## kesterite Cu2GeTe4Zn, +1.5% uniaxial strain along [001]
HSE12 results
calculated band gap: 0.77 eV

## AuBr6Cu [R-3], -1% biaxial strain in the (0001) plane
GAM results
calculated band gap: 0.00 eV

## gallium tantalate [P1]
HSE12 results
calculated band gap: 5.12 eV
expt.: GaTaO4 (P2/c): band gap 4.61 eV (powder, diffuse reflectance)

## neptunium bismuthide [Fm-3m]
HSE12s results
calculated band gap: 0.00 eV

## HfLaO6P [P312]
HSE results
calculated band gap: 5.08 eV

## Au2GaMg [Fm-3m], +1.6% biaxial strain in the (001) plane
mBEEF results
calculated band gap: 0.00 eV

## AgGa3Zr2 [R-3m]
LDA (VWN) results
calculated band gap: 0.00 eV

## CaGa4O7 [C2/c], +4.5% shear strain between [100] and [010]
r²SCAN results
remark: doubtful: the cell may not be fully relaxed
calculated band gap: 3.25 eV

## FeSb2Ta6 [P-62m]
HISS results
calculated band gap: 0.00 eV

## Al4Ga2N3P3 [Cm], +2% biaxial strain in the (100) plane, other dimensions held
r²SCAN results
calculated band gap: 0.61 eV

## PbZrN2 [I-42d], on the lattice of BaZrN2
r2SCANh results
calculated band gap: 1.55 eV

## Ru2Sb3 [R-3c]
HSE12 results
calculated band gap: 0.00 eV

## C2H4FNS [P-1], at 3 GPa
LDA results
remark: doubtful: this method may have relaxed the cell to another structure than the given one
calculated band gap: 2.26 eV

## Cu2IrNi3 [P-3m1]
HSEsol results
calculated band gap: 0.00 eV

## SnZr3Se6Te2 [P3m1], at 4.5 GPa
HSE results
calculated band gap: 0.00 eV

## AgCSc2Sn [P4/mmm], on the lattice of MgSc2CSn
HSE results
calculated band gap: 0.00 eV